We ran r2SCAN+rVV10 on Tl3NbS4 in I-43m and found that its magnetic moment per atom is 0.00 μ_B/atom.

When Co$_{2}$FeIr$_{5}$ in I4/mmm is calculated with r²SCAN, the maximum atomic magnetic moment μ$_{max}$ is 3.24 Bohr magnetons, the saturation magnetization is 0.00 T, the modulus of the electron spin polarization P(E$_{F}$) is 0.0 % and the energetic preference for ferromagnetism over the lowest-lying alternative ordering is -116 meV per magnetic atom.

We ran r²SCAN on CCo$_{6}$W$_{6}$ in Fd$\bar{3}$m and found that its theoretical density is 15.12 g/cm³, its energy relative to competing phases is 40 meV per atom, its cohesive energy is 6.43 eV atom⁻¹ and its total density of states (TDOS) at E$_{F}$ is 0.73 per eV per atom.

When F$_{6}$KNb in Fm$\bar{3}$m is calculated with DD-r2SCANH with spin-orbit coupling, the DD-r²SCANH direct–fundamental gap difference E$_{g}$,dir − E$_{g}$ is 0.00 eV.

We ran r²SCAN on BeCCa in Pnma and found that its formation energy per atom is -0.17 eV atom⁻¹.

We ran r²SCAN on tetragonal BaKLaO₅V in P4/n, No. 85 and found that its formation energy per atom is -2.85 eV atom⁻¹.

When WC-type MoP is calculated with r²SCAN, the rigidity modulus is 146 GPa and the tensile modulus is 362 GPa.

We ran GGA-PBE on K$_{3}$NbSe$_{4}$ in Cmc2$_{1}$ and found that its calculated smallest direct band-gap energy E$_{g}$,dir is 1.79 eV.

When CoGeNb in Pnma is calculated with GGA-PBE, the magnetic moment per atom is 0.00 μ_B/atom.

When Al$_{3}$Pt$_{2}$ in P$\bar{3}$m1 is calculated with GGA-PBE, the formation energy per atom is -0.98 eV atom⁻¹. Experiment gives Al3Pt2 (P-3m1) a formation enthalpy of -475 kJ/mol (quoted from the de Boer and Pretorius compilations).

When Au$_{5}$Co$_{3}$Ga$_{4}$ in P4/mmm is calculated with r²SCAN, the theoretical density is 13.84 g/cm³, the energy relative to competing phases is 54 meV per atom, the cohesive energy is 3.65 eV atom⁻¹ and the total density of states (TDOS) at E$_{F}$ is 0.31 per eV per atom.

We ran optB86b-vdW on HoO$_{3}$Sc in Cmcm and found that its theoretical density is 7.29 g/cm³ and its energy relative to competing phases is 33 meV per atom.

We ran r²SCAN on AlH$_{5}$K$_{2}$Na in Cm and found that its formation energy per atom is -0.29 eV atom⁻¹.

When K2Fe3O6 in P-1 is calculated with r2SCAN+U, the calculated smallest direct band-gap energy E$_{g}$,dir is 0.78 eV.

We ran r2SCAN+U fit to orders, Monte Carlo on rhombohedral double perovskite CrO$_{6}$OsSr$_{2}$ (transition: Curie) and found that its T$_{C}$ (energy-mapping method) is 522 K. In experiments on it, the Curie temperature is 725 K (roughly, by SQUID magnetometry, on a polycrystal).

We ran GGA-PBE on AlLi$_{6}$N$_{3}$ in C2/m and found that its average volume per atom is 8.9 Å³ per atom.